In experiments on ZnGeN2 (Pna21), the highest zone-centre phonon is 785.9 cm⁻¹ (single crystal, polarized micro-Raman). We ran PET-OMAD-S+D3(BJ) (machine-learned potential) on ZnGeN2 (space group P3m1) (remark: without LO-TO splitting) and found that its highest Γ-point phonon frequency is 777 cm-1.
In experiments on Fe3Al (ordered bcc, Fm-3m), the ordered moment is 2.14 μB (for Fe, Fe site with eight Fe neighbours). We ran r2SCAN+rVV10 on L12 Fe3Al (space group Pm-3m) (spins ferromagnetic) and found that its electronic density of states near the Fermi level (within about 0.4 eV) is 0.429 states/eV per atom, its near-EF spin polarization is -47.15 % and its largest single-site spin moment (m_max) is 2.513 μB.
We ran r2SCAN on Sb₂Ni₂Ga₂O₉ (space group Pbam) and found that its magnetic moment per atom is 0.22 μ_B/atom.
When Sr₂ScNbO₆ (space group P4/mmm) is calculated with revPBE, the average electron effective mass is 0.45 mₑ.